Simulation summary

r²SCAN+SOC gives a (110)-oriented Ti3MoN2 surface (space group C2/m) (film 11.3 angstroms in thickness) a N(E) within ~0.2 eV of EF of 0.663 states/eV per atom.

HSE06 predicts that a (100) thin film of Mn2AlSi (~8 Å thick, indexed on the ordered crystal's axes, outermost Al replaced by In) has a theoretical electronic band gap of 0.00 eV.

HISS gives a Ge-for-Li substitution (Ge_{Li}) (site 2 of 2) in hexagonal lithium peroxide (space group P6_3/mmc) (on 1 of 16 sublattice sites) (remark: doubtful) a theoretical widest DOS gap near the Fermi level EF of 2.693 eV. As measured, undoped LiO (P63/mmc) has an optical gap of 3.0 eV (powder, 295 K, UV/Vis diffuse reflectance).

r2SCAN gives B-type lutetium oxide an a-axis lattice constant of 13.76 Å, a lattice constant b of 3.387 Å and a c-axis lattice parameter of 8.413 Å.

PBEsol+D3(BJ) gives a Se-for-Br substitution (Se_{Br}) in a sheet of LaBrI2 (on 1 of 8 sublattice sites) a theoretical widest DOS gap near the Fermi level EF of 1.837 eV and a theoretical highest occupied to lowest unoccupied eigenvalue gap of 0.448 eV.

PBEsol gives a Mn-for-Mg substitution (Mn_{Mg}) (next to 3 In, 3 Ir, 4 Mg and 1 Ni) in Mg4IrNiIn2 (space group P-6m2) (on 1 of 16 sublattice sites) a N(E) within ~0.4 eV of EF of 0.484 states/eV per atom, a spin polarization near the Fermi level of -3.41 %, a total spin magnetic moment of the cell of 3.452 μ_B and a maximum local spin moment of 3.493 μ_B.

HSE06 predicts that Se substituting for As in Ba2ZnAsSb (space group P21/m) (25% Se) has a theoretical widest DOS gap near the Fermi level EF of 0.861 eV and a theoretical highest occupied to lowest unoccupied eigenvalue gap of 0.000 eV.

BEEF-vdW gives a Cl-for-S substitution (Cl_{S}) (site 4 of 7) in SnGa4S7 (space group Pc) (on 1 of 14 sublattice sites) a substitution energy of 1.05 eV.

LDA gives a Ge-for-Ga substitution (Ge_{Ga}) (site 1 of 2) in ordered Ga0.25Al0.75As (space group Cm) (on 1 of 4 sublattice sites) (remark: doubtful) a total spin magnetic moment of the cell of 0.001 μ_B and a maximum local spin moment of 0.000 μ_B.

rVV10 predicts that a two-dimensional (2D) nanosheet of SrBi2O4 (space group R-3m) (layer number N = 1) (remark: doubtful: two programs disagree under rVV10) has a me* of 2.39 mₑ.

BLYP predicts that AgBiSb2Te4 (space group I4/mmm) (remark: doubtful: it includes the strain energy of another functional's geometry) has a heat of formation of 0.05 eV atom⁻¹.

PBEsol predicts that Li35CoO36 (space group R-3m) has a maximum local spin moment of 1.713 μ_B.

LDA gives a neutral Cu interstitial defect (Cu_{i}) in Y2CS (space group R-3m) (28-atom supercell, referenced to the pure elements) (remark: doubtful: it includes the strain energy of another functional's geometry) a ΔEf of 1.49 eV.

HISS gives a (010)-oriented SrNiF4 surface (space group Cmc2_1) (film 7.2 angstroms in thickness) (remark: not the ground state) an electron affinity χ of 1.60 eV.

r2SCAN gives NbSi (space group P213) a N(E) within ~0.2 eV of EF of 0.450 states/eV per atom.

SevenNet-l3i5 (machine-learned potential) predicts that a P-for-C substitution (P_{C}) (site 2 of 3) in Hf4Zr3C3N4 (space group Cm) (on 1 of 9 sublattice sites) has a substitution energy of 0.27 eV.

HISS gives Nb3W2Mo2 (space group R-3m) a theoretical electronic band gap of 0.00 eV.

GAM predicts that a (001)-oriented VAlF5 surface (space group Immm) (film 11.3 angstroms in thickness) has a net magnetization of 0.43 μB per atom.

HSE06+D3 gives a two-dimensional (2D) nanosheet of PtSSe (space group C2/m) (4-layer) an electron affinity χ of 4.59 eV.

r²SCAN+rVV10 predicts that a neutral Ti vacancy in SrTiF5 (space group C2/c) (28-atom cell) has a total spin magnetic moment of the cell of 0.000 μ_B and a maximum local spin moment of 0.000 μ_B.

HSE06 predicts that a (11-20)-oriented MgPbSnS3 surface (space group P3m1) (film 4.0 angstroms in thickness) has a theoretical electronic band gap of 3.07 eV.

WC gives a (11-20)-oriented alpha-Zr2N2S surface (film 3.6 angstroms in thickness) a theoretical electronic band gap of 0.75 eV. Measurements on Zr2N2S (P63/mmc) find an optical gap of 2.9 eV (film, nanostructure, 99 nm, ellipsometry).

PET-OMat-S (machine-learned potential) gives a (10-10)-oriented Mg3Ir2PdIn3 surface (space group P-62m) (film 13.3 angstroms in thickness) a γ_surf of 1.08 J m-2.

r2SCAN gives a Ta-for-Sr substitution (Ta_{Sr}) in tetragonal strontium hafnate (space group I4/mcm) (on 1 of 8 sublattice sites) (remark: doubtful) a substitution energy of 7.39 eV.

HSEsol predicts that a Te-for-Br substitution (Te_{Br}) (site 2 of 3) in La4AuBr5 (space group C2/m) (on 1 of 15 sublattice sites) has a N(E) within ~0.4 eV of EF of 0.350 states/eV per atom.

MGGAC predicts that an In-for-Ta substitution (In_{Ta}) in Ta2O5 (tantalum pentoxide) (space group Pmmn) (12.5% In substitution) has a maximum local spin moment of 0.209 μ_B.

LDA predicts that Fe5Si3 (space group Cmmm) has a N(E) within ~0.4 eV of EF of 0.662 states/eV per atom, a spin polarization near the Fermi level of 8.57 %, a maximum local spin moment of 2.406 μ_B, a MCA energy (positive for easy-axis anisotropy) of -0.006 meV atom⁻¹, a uniaxial magnetocrystalline anisotropy constant Ku (positive for easy axis) of -0.103 MJ/m³ and an orbital magnetic moment of the most magnetic element of 0.010 μ_B. As measured, Fe5Si3 (D8_8 (Mn5Si3 type), P63/mcm) has an ordered moment of 1.55 μB (for Fe, 0 K, 6g site).

PBEsol gives a Ru-for-Os substitution (Ru_{Os}) in NdOs4P12 skutterudite (on 1 of 8 sublattice sites) an a-axis lattice constant of 8.044 Å, a ⟨dNN⟩ (dopant site, 6-fold coordination) of 2.340 Å and a lattice volume change on a per-atom basis of -0.167 %.

LDA gives GaO (space group Immm) a theoretical electronic band gap of 1.65 eV.

r2SCAN predicts that a (001) film of PaCl4 (about 8 Å thick, with I for the outermost Cl) (remark: doubtful: the cells may be in different spin or electronic states, so their differences needn't come from the stated change) has an ionization potential (IP) of 4.83 eV.

MS1 predicts that K3Pb2Cl8 (space group P-1) has a N(E) within ~0.4 eV of EF of 0.283 states/eV per atom.

HSE06 predicts that neutral antisite Ca on the Ba sublattice (Ca_{Ba}) (site 1 of 2) in ordered Ba0.75Ca0.25F2 (space group I4/mmm) (24-atom supercell) has a theoretical widest DOS gap near the Fermi level EF of 8.101 eV and a theoretical highest occupied to lowest unoccupied eigenvalue gap of 8.101 eV.